| formula | space group | case | method | remark | result | experiment |
|---|---|---|---|---|---|---|
| barium-I | - | - | SevenNet-0 (machine-learned potential) | - | single-crystal elastic constant C11 -6.71 GPa; single-crystal elastic constant C12 16.96 GPa; single-crystal elastic constant C44 16.18 GPa | C11 = 12.6 GPa (single crystal), C12 = 8 GPa (single crystal), C44 = 9.5 GPa (single crystal) |
| 2H-tin disulfide | - | (0001) in-plane biaxial strain of -0.8% | PBEsol+D3 | - | theoretical E_g^dir 1.850 eV | unstrained SnS2 (P-3m1): smallest direct gap = 2.88 eV (optical measurement) |
| NbVCSi | P4/mmm, #123 | - | MACE-MPA-0 (machine-learned potential) | - | atomic volume 12.6 Å³/atom | - |
| ZnPbPSb | I2_12_12_1, #24 | - | r2SCAN+rVV10+SOC | doubtful | N(E) within ~0.2 eV of E_F 0.085 states/eV per atom | - |
| Tl2SbCl | P-6m2, #187 | - | DFT-LDA | - | theoretical energy gap 0.00 eV | - |
| Fe6Co5Ni | Cmmm, #65 | (001) in-plane biaxial strain of +1% | CHGNet 0.3.0 (machine-learned potential) | doubtful: it relaxed to a cell whose proportions differ from the given one's by over 8% | atomic volume 11.4 Å³/atom | - |
| TaWC | C2/m, #12 | - | MACE-MPA-0 (machine-learned potential) | - | bulk modulus B 302 GPa | - |
| KMnH3 | Pm-3m | no spin | r2SCAN meta-GGA | - | theoretical energy gap 0.00 eV | - |
| ZrGeO4 | Cmmm | - | PET-OMAD-S (machine-learned potential) | - | atomic volume 11.1 Å³/atom | ZrGeO4 (I41/a): volume = 10.41 Å³/atom (diffraction) |
| InGa4P2As3 | R3m, #160 | - | PET-MAD-S 1.6 (machine-learned potential) | - | formation energy from the elements -0.43 eV atom⁻¹ | - |
| AsSbSeTe2 | - | 2D sheet | HSEsol | doubtful | valence band maximum below the vacuum level 5.87 eV | - |
| cubic yttrium oxide | - | - | DFT (PBEsol) | - | conduction-band effective mass 0.52 m0 | - |